Computed values

With r²SCAN+rVV10, we obtain for Cs₂MgCrCl₆ (space group C2/m, monoclinic) a volume of 27.4 A^3/atom.

Calculations on LiRuAs (space group P4/nmm, tetragonal) with r2SCAN yield a volume of 16.4 A^3/atom.

With r2SCAN, we obtain for Li₂Mn₂GaTe₅ (space group P2₁, monoclinic) a volume of 30.6 A^3/atom.

Calculations on Sr₃Mo₄O₁₃ (space group I4/mmm, tetragonal) with r2SCAN yield a volume of 12.7 A^3/atom.

Calculations on CaScNi₃Si₄ (space group Cmcm, orthorhombic) with r2SCAN yield a volume of 15.1 A^3/atom.

Calculations on Pb₂HfTiO₆ (space group P4mm, tetragonal) with r²SCANh yield a volume of 13.4 A^3/atom.

Calculations on MnNi6BeTe (space group Amm2) with r²SCAN+rVV10 yield a volume of 12.6 A^3/atom.

Calculations on AuSnF₈ (space group P1, triclinic) (non-spin-polarized) with r2SCAN yield a volume of 14.0 A^3/atom.

Calculations on Lu₃AuN (space group Pm-3m, cubic) with PBE yield a volume of 19.9 A^3/atom.

With r2SCAN, we obtain for K₇Ba₄Bi₅ (space group I-4, tetragonal) a volume of 46.9 A^3/atom.

Calculations on Cr2O3F (space group P21) with r²SCAN+U yield a volume of 10.0 A^3/atom.

Calculations on Gd₂CoGa₃ (space group P6/mmm, hexagonal) with r2SCAN yield a volume of 19.9 A^3/atom.

With r2SCAN, we obtain for Sc₃Pt₃Sn₂ (space group P6₃/mcm, hexagonal) a volume of 20.1 A^3/atom.

With r²SCAN+rVV10, we obtain for lanthanum yttrium sulfide (LaYS₃) (space group Pnma, orthorhombic) a volume of 23.2 A^3/atom.

Calculations on Mg₂MnO₃ (space group P-3m1, trigonal) with r²SCAN+U yield a volume of 9.8 A^3/atom.

With r2SCAN, we obtain for KFe₅CrS₇ (space group Cm, monoclinic) a volume of 19.4 A^3/atom.

With r²SCAN+rVV10, we obtain for ScAl₃C₃ (space group P6₃/mmc, hexagonal) a volume of 11.5 A^3/atom. Measurements on it find a volume of 11.68 Å³/atom (diffraction).

Calculations on Ba₄CaCu₃O₈ (space group I4/mmm, tetragonal) with r2SCAN yield a volume of 16.5 A^3/atom.

Calculations on BaSrBiFeO₆ (space group F-43m, cubic) with r²SCAN+U yield a volume of 13.7 A^3/atom.

With r²SCAN+U, we obtain for LaYCoAlO₆ (space group Pc, monoclinic) a volume of 10.6 A^3/atom.

With r²SCAN+rVV10, we obtain for RbPdAuS₂ (space group C2/m, monoclinic) a volume of 24.6 A^3/atom.

With r²SCAN+rVV10, we obtain for K₂NiBr₆ (space group Fm-3m, cubic) a volume of 27.9 A^3/atom.

With PBE, we obtain for CaSn₂F₆ (space group Pmn2₁, orthorhombic) a volume of 25.2 A^3/atom. In the lab, CaSn2F6 (P-1) shows a volume of 16.73 Å³/atom (diffraction).

With r2SCAN, we obtain for Ta₃O₇F (space group Cmmm, orthorhombic) a volume of 14.2 A^3/atom.